Calculated properties

## LuSc2S4 (space group C2/m)
PBEsol results
remark: without LO-TO splitting
maximum zone-center phonon frequency (no LO-TO splitting): 350 1/cm

## BaLu2O4 (space group Cmcm)
PBEsol results
remark: without LO-TO splitting
maximum zone-center phonon frequency (no LO-TO splitting): 590 1/cm

## NiPtAl2 (space group I-4m2)
HSEsol results
remark: without LO-TO splitting
maximum zone-center phonon frequency (no LO-TO splitting): 382 1/cm

## InGaSe2 (space group R3m)
LDA results
remark: without LO-TO splitting
maximum zone-center phonon frequency (no LO-TO splitting): 198 1/cm

## rhombohedral graphite (C), pressure: 3 GPa
r2SCAN+rVV10 results
remark: doubtful: the k-mesh, or the interpolation on it, may be too coarse; without LO-TO splitting
maximum zone-center phonon frequency (no LO-TO splitting): 1600 1/cm
observed: C (diamond, Fd-3m) at ambient pressure: highest zone-centre phonon = 1332 cm⁻¹ (single crystal, Raman)

## AgNi7 (space group P4/mmm)
EAM (force field) results
remark: without LO-TO splitting
maximum zone-center phonon frequency (no LO-TO splitting): 303 1/cm

## Mg3Rh2CuIn3 (space group P-62m)
HSE06 results
remark: without LO-TO splitting
maximum zone-center phonon frequency (no LO-TO splitting): 273 1/cm

## Na2CuAsSe4 (space group I-42m), using the Na2CuAsS4 cell parameters
MACE-MPA-0 (machine-learned potential) results
remark: without LO-TO splitting
maximum zone-center phonon frequency (no LO-TO splitting): 278 1/cm

## In3Ga2N5 (space group R3m)
PET-OMAD-S (machine-learned potential) results
remark: without LO-TO splitting
maximum zone-center phonon frequency (no LO-TO splitting): 665 1/cm

## HfZrMn4 (space group F-43m), -1% strain applied along the [110] axis
PBEsol results
remark: without LO-TO splitting
maximum zone-center phonon frequency (no LO-TO splitting): 333 1/cm

## Zn2SiO4 (space group I-42m)
rigid-ion Morse (force field) results
remark: without LO-TO splitting
maximum zone-center phonon frequency (no LO-TO splitting): 879 1/cm

## GaAlSb2 (space group Pmn2_1)
r2SCAN results
remark: without LO-TO splitting
maximum zone-center phonon frequency (no LO-TO splitting): 318 1/cm

## Ta5W (space group P4/mmm)
HSEsol results
remark: without LO-TO splitting
maximum zone-center phonon frequency (no LO-TO splitting): 180 1/cm

## Ca3AlGa2Si2NbO14 (space group C2), +0.5% strain applied along the [100] axis
PBEsol results
remark: without LO-TO splitting
maximum zone-center phonon frequency (no LO-TO splitting): 974 1/cm

## MgI2 (space group R-3m)
optPBE-vdW results
remark: without LO-TO splitting
maximum zone-center phonon frequency (no LO-TO splitting): 253 1/cm

## HgWO4 (space group I4_1/a)
vdW-DF-cx results
remark: without LO-TO splitting
maximum zone-center phonon frequency (no LO-TO splitting): 883 1/cm
observed: HgWO4 (C2/c): highest zone-centre phonon = 924 cm⁻¹ (powder, Raman scattering at ambient pressure)

## Hf5BN4 (space group I4/m)
r2SCAN results
remark: without LO-TO splitting
maximum zone-center phonon frequency (no LO-TO splitting): 682 1/cm

## SrCu2GeP (space group I4mm)
MACE-MPA-0 (machine-learned potential) results
remark: without LO-TO splitting
maximum zone-center phonon frequency (no LO-TO splitting): 241 1/cm

## ZnHg3Te4 (space group Amm2)
LDA results
remark: without LO-TO splitting
maximum zone-center phonon frequency (no LO-TO splitting): 170 1/cm

## YAu5 (space group P-62m)
HSE06 results
remark: without LO-TO splitting
maximum zone-center phonon frequency (no LO-TO splitting): 173 1/cm

## SrCaPtCu (space group F-43m)
HSE06 results
remark: without LO-TO splitting
maximum zone-center phonon frequency (no LO-TO splitting): 178 1/cm

## HfZrS2Te2 (space group Cm), (100) in-plane biaxial strain of +2%, no out-of-plane cell relaxation
rVV10 results
remark: without LO-TO splitting
maximum zone-center phonon frequency (no LO-TO splitting): 284 1/cm

## CaScNi2Ga2 (space group P-3m1)
N12 results
remark: without LO-TO splitting
maximum zone-center phonon frequency (no LO-TO splitting): 247 1/cm

## HfTi3CN2 (space group Imm2)
MACE-MPA-0 (machine-learned potential) results
remark: without LO-TO splitting
maximum zone-center phonon frequency (no LO-TO splitting): 612 1/cm

## In4Al3N7 (space group R3m)
PBEsol results
remark: without LO-TO splitting
maximum zone-center phonon frequency (no LO-TO splitting): 801 1/cm

## BaSrSb2O4Cl2 (space group Amm2)
HISS+SOC results
remark: without LO-TO splitting
maximum zone-center phonon frequency (no LO-TO splitting): 646 1/cm

## TiAu2 (space group I4/mmm), +1.6% strain applied along the [100] axis
MACE-MPA-0 (machine-learned potential) results
remark: without LO-TO splitting
maximum zone-center phonon frequency (no LO-TO splitting): 200 1/cm

## Zr2PdSi2 (space group Immm)
HSE06 results
remark: without LO-TO splitting
maximum zone-center phonon frequency (no LO-TO splitting): 439 1/cm

## BaSe2S (space group P-42_1m), -2% strain applied along the [100] axis
HSE06 results
remark: without LO-TO splitting
maximum zone-center phonon frequency (no LO-TO splitting): 394 1/cm

## LaFeF6 (space group Fm-3m), ε_biax = -0.8% in the (110) plane
HSE06 results
remark: without LO-TO splitting
maximum zone-center phonon frequency (no LO-TO splitting): 618 1/cm

## LiAu2ZnAl (space group P3m1)
HSE06 results
remark: without LO-TO splitting
maximum zone-center phonon frequency (no LO-TO splitting): 418 1/cm

## Ti4VIr3 (space group I4/mmm)
PET-OMat-S (machine-learned potential) results
remark: without LO-TO splitting
maximum zone-center phonon frequency (no LO-TO splitting): 331 1/cm